Simulation summary

When a two-dimensional (2D) nanosheet of rhombohedral GaSnTe in R-3m, rhombohedral (1-layer slab) is calculated with r²SCAN+rVV10 (remark: doubtful: it includes the strain energy of another functional's geometry), the E_f is -0.16 eV per atom.
We ran AM05 on a neutral missing Sr atom (4-fold site) in rhombohedral Sr3Ta2O8 in R-3m, rhombohedral (52-atom host supercell, chemical potentials taken from the elemental phases) (remark: doubtful: it includes the strain energy of another functional's geometry) and found that its energy of formation is 8.66 eV.
We ran r²SCAN on tetragonal AuCu4(110) surface in I4/mmm, tetragonal (d_slab = 7.7 Å) and found that its average nearest-neighbor distance ⟨d_NN⟩ is 2.483 Å, its film thickness measured between the outermost atomic centers is 6.123 Å and its separation of the closest pair of atoms is 2.427 Å.
We ran PBEsol on PuOCl in P4/nmm (remark: doubtful) and found that its DOS within ~0.2 eV of E_F is 2.075 states/eV per atom and its spin polarization near E_F is 100 %.
We ran HSE06 on Cu2Ru10Ir15Co9 in P31m (middle pair) and found that its DOS within ~0.4 eV of E_F is 0.662 states/eV per atom, its spin polarization near E_F is 7.47 %, its total spin magnetic moment of the cell is 19.38 Bohr magnetons and its highest spin moment of any atom is 2.279 Bohr magnetons.
Experiment gives CaFe4Al8 (I4/mmm) an ordered moment of 0.714 μB (for Fe, 4 K, neutron powder diffraction). We ran PBEsol on monoclinic CaFe4Al8 in C2/m, monoclinic and found that its DOS within ~0.4 eV of E_F is 0.616 states/eV per atom, its spin polarization near E_F is -24.76 % and its highest spin moment of any atom is 1.433 Bohr magnetons.
We ran SevenNet-l3i5+D3(BJ) (machine-learned potential) on monoclinic In3GaAl2Te6 in Cm, monoclinic and found that its K_0 is 22 GPa.
When orthorhombic K2Ag2GeS4(001) surface in Fddd, orthorhombic (d_slab = 5.2 Å) is calculated with PBEsol, the calculated lowest direct band-gap energy E_dir is 2.569 eV.